Computed values

Calculations on NaBF4 (space group Cmcm) with PBE yield a volume per atom of 14 Å³/atom. In experiments on NaBF4 (Cmcm), the volume is 12.11 Å³/atom (diffraction).

With r²SCAN, we obtain for Li2Sr6Cr2ON8 (space group P-1) a volume per atom of 15 Å³/atom. When it is measured, the volume is 15.15 Å³/atom (diffraction).

With r²SCAN, we obtain for TmPd3H (space group P63/mmc) a formation enthalpy of -0.8 eV/atom.

With r²SCAN, we obtain for NaMgCd3P3 (space group R-3m) a total magnetic moment per atom of 0.0 μB/atom.

With r²SCAN+U, we obtain for Mo2O12Y5 (space group C2/m) a mass density of 5.49 g/cm3 and a decomposition energy ΔE_d (compound minus competing phases) of 0 meV/atom.

With r²SCAN, we obtain for CuGe3Zr5 (space group P63/mcm) a computed E_gap of 0.0 eV.

Calculations on Sr2WO4F2 (space group P-1) (gap: HSE06, wavelength: 589, thickness: 500) with r²SCAN yield a computed Kane energy at the minimum direct band gap of 0.00 eV.

Calculations on BaTlGeH (space group P3m1) with HSE06 yield a computed E_gap of 0.2 eV.

With r²SCAN, we obtain for HgKNa3Te3 (space group Pmm2) a computed smallest valence-to-conduction band separation at the same k-point of 0.64 eV.

Calculations on FeMnO3 (space group C2/c) with r²SCAN+U yield a volume per atom of 11 Å³/atom.

Calculations on BaGdH6Rb (space group P-6) with r²SCAN yield a computed smallest valence-to-conduction band separation at the same k-point of 3.64 eV.

With r²SCAN+rVV10, we obtain for Br6CaSr2 (space group Pbcn) a total magnetic moment per atom of 0.0 μB/atom.

With HSE06, we obtain for O3Sb2 (space group C2/c) a computed E_gap of 3.2 eV. In the lab, O3Sb2 (senarmontite, Fd-3m) shows a band gap of 4.2 eV.

With r²SCAN+rVV10, we obtain for In2HfI6 (space group P21/c) a mass density of 5.55 g/cm3, a decomposition energy ΔE_d (compound minus competing phases) of -22 meV/atom and an atomisation energy per atom of 3.12 eV/atom.

With r²SCAN, we obtain for BaSrSnO4 (space group P4/nmm) a computed E_gap of 3.5 eV.

Calculations on HfSSe2 (space group P21/m) with HSE06 yield a computed smallest valence-to-conduction band separation at the same k-point of 1.27 eV.

With r²SCAN, we obtain for CsCuCdTe2 (space group I-4m2) a mass density of 5.76 g/cm3, a decomposition energy ΔE_d (compound minus competing phases) of 53 meV/atom and an atomisation energy per atom of 2.69 eV/atom.

With an optimally tuned hybrid (PBE-based), we obtain for K2MoO4 (space group C2/m) a tuned amount of Fock exchange in the short range of 28.3 % and a Wannier function spread (tuning orbital) of 3.00 Å².

With r²SCAN, we obtain for double perovskite CrFeLa2O6 (space group P21/c) a B_0 of 180 GPa.

With r²SCAN, we obtain for Sc3Ni2PdAl3 (space group P-62m) a volume per atom of 16 Å³/atom.

Calculations on RbP2ON3 (space group P21) with r²SCAN+rVV10 yield a formation enthalpy of -1.2 eV/atom.

Calculations on CoFeO4V (space group Imma) with r²SCAN yield a volume per atom of 10 Å³/atom.

Calculations on CaF6Fe2 (space group P-31m) with r²SCAN yield a formation enthalpy of -2.9 eV/atom.

Calculations on LuPt (space group P63/mmc) with PBE yield a formation enthalpy of -1.2 eV/atom. When LuPt (Pnma) is measured, the formation enthalpy is -236.8 kJ/mol (298 K, high temperature calorimetry).